With DFT (PBEsol), we obtain for silver aluminium telluride in R-3m a K<sub>0</sub> of 68 GPa.

With HSE06+D3, we obtain for antimonselite (antimony(III) selenide) a largest Se–ligand distance in the first coordination shell of 2.783 angstrom.

Calculations on the ruthenium germanide RuGe in Pnma (on the lattice of NiGe) with r2SCAN+rVV10 yield a mean density of states in a window of roughly ±0.4 eV centred on E<sub>F</sub> of 0.748 states/eV per atom.

Calculations on the Pt-Pd compound PtPd<sub>5</sub> in Cmmm with mBEEF yield an atomic volume of 15 Å³/atom.

With DFT (PBEsol), we obtain for the Mg-Sc-Hf compound MgSc<sub>2</sub>Hf in P4/mmm a ΔE<sub>f</sub> of 0.0 eV per atom.

With sX-LDA, we obtain for r-BN in R3m (+1% uniaxial strain along [11-20]) a computed smallest valence-to-conduction band gap at the same k-point of 5.843 eV. When BN (hexagonal (layered), P63/mmc) is measured, the smallest direct gap is 6.42 eV (film, 300 K, photocurrent excitation spectroscopy).

Calculations on SrCu2Te2 in I4/mmm (+2.4% uniaxial strain along [100], other dimensions held) with BLYP yield a computed smallest valence-to-conduction band gap at the same k-point of 0.578 eV.

Calculations on the lithium zinc scandium selenide LiZn<sub>2</sub>ScSe<sub>4</sub> in I-42m (at 1 GPa) with PBEsol0 yield a lowest Γ-point phonon frequency excluding acoustic modes (imaginary reported as negative) of 66.15 1/cm.

With DFT (PBEsol), we obtain for the calcium cadmium fluoride Ca<sub>3</sub>CdF<sub>8</sub> in Pm-3m a K<sub>0</sub> of 93 GPa.

Calculations on CeFeGe3 in I4mm (+1% uniaxial strain along [001]) with DFT (PBEsol) yield an atomic volume of 18 Å³/atom.

Calculations on the Mn-Pt compound Mn<sub>3</sub>Pt in P4mm with DFT (PBEsol) (remark: not the ground state) yield an atomic volume of 12 Å³/atom. In the lab, Mn3Pt (Pm-3m) shows a volume of 14.08 Å³/atom (diffraction).

With r2SCAN meta-GGA, we obtain for the V-W-Ta compound V<sub>2</sub>WTa<sub>2</sub> in R-3m a mean density of states in a window of roughly ±0.2 eV centred on E<sub>F</sub> of 1.267 states/eV per atom, a Drude ħω_p (rms average over x, y and z) of 6.975 eV, an unscreened plasma energy in the basal plane of 7.055 eV, a bare c-axis plasma frequency ω<sub>p</sub>,c of 6.813 eV, a direction-averaged ρλ of 5.223 10⁻¹⁶ Ω m² and a basal-plane ρλ of 5.056 10⁻¹⁶ Ω m².

With DFT (PBEsol), we obtain for tetragonal lead titanium oxide (-0.75% uniaxial strain along [110]) an atomic volume of 13 Å³/atom. Measurements on unstrained PbTiO3 (P4mm) find a volume of 12.67 Å³/atom (158 K, diffraction).

With DFT (PBEsol), we obtain for Sn<sub>2</sub>Cd<sub>3</sub>STe<sub>4</sub> in R3m a computed smallest valence-to-conduction band gap at the same k-point of 1.047 eV.

With DFT (PBEsol), we obtain for Cr3Ge in Pm-3n (-1% biaxial strain in the (001) plane) a lowest Γ-point phonon frequency excluding acoustic modes (imaginary reported as negative) of 159.1 1/cm.

Calculations on Hf<sub>2</sub>OSe in R3m with TM yield an atomic volume of 15 Å³/atom.

With r2SCAN meta-GGA, we obtain for beta-elemental tin (+0.5% uniaxial strain along [100]) a mean density of states in a window of roughly ±0.2 eV centred on E<sub>F</sub> of 0.445 states/eV per atom, a mean Fermi velocity ⟨v<sub>F</sub>⟩ of 13.20 10⁵ m/s, an E<sub>strain</sub> of 0.132 meV atom⁻¹ and a uniaxial normal stress (compression negative) of 0.326 GPa.

Calculations on the gold cobalt palladium arsenide AuCoPd<sub>2</sub>As<sub>2</sub> in P-4m2 with r2SCAN meta-GGA yield a mean density of states in a window of roughly ±0.2 eV centred on E<sub>F</sub> of 0.442 states/eV per atom, a spin polarisation in the vicinity of the Fermi level of 28.25 % and a largest local magnetic moment (spin contribution) of 1.682 μB.

With HSE06 hybrid DFT, we obtain for the tantalum ruthenium silicide TaRu<sub>5</sub>Si<sub>4</sub> in P4/mmm (remark: doubtful) a lowest Γ-point phonon frequency excluding acoustic modes (imaginary reported as negative) of -51.78 1/cm.

Calculations on the yttrium lutetium mercury oxide YLuHgO<sub>2</sub> in I4mm with MACE-MPA-0 (machine-learned potential) (remark: doubtful: it relaxed to a cell whose proportions differ from the given one's by over 8%) yield an atomic volume of 19 Å³/atom.

With mBJ, we obtain for Li<sub>2</sub>B<sub>2</sub>ZrO<sub>6</sub> in R-3m a harmonic mean of the directional hole effective masses of 1.944 m_e.

Calculations on the Sc-Zr-Mg compound Sc<sub>2</sub>ZrMg in Pmmm with r2SCAN meta-GGA yield an atomic volume of 24 Å³/atom.

Calculations on the yttrium titanium nitride YTi<sub>2</sub>N<sub>3</sub> in P-3m1 with MACE-MPA-0 (machine-learned potential) yield a second-order elastic constant C<sub>44</sub> of 157.4 GPa, an isotropic Poisson ratio (VRH) of 0.245, a polycrystalline longitudinal sound velocity of 8.695 km s⁻¹, a transverse sound velocity v<sub>t</sub> of the polycrystalline aggregate of 5.056 km s⁻¹ and a θ<sub>D</sub> from elastic constants of 750.5 K.

Calculations on distrontium copper trioxide in Immm (+2% uniaxial strain along [001]) with PBEsol+DMFT (remark: doubtful: the run may have ended in a false, metastable or unconverged electronic or spin state) yield a maximum dynamically screened moment of a d shell in the paramagnetic state of 0.172 μB and a quasiparticle mass renormalization of 1.748.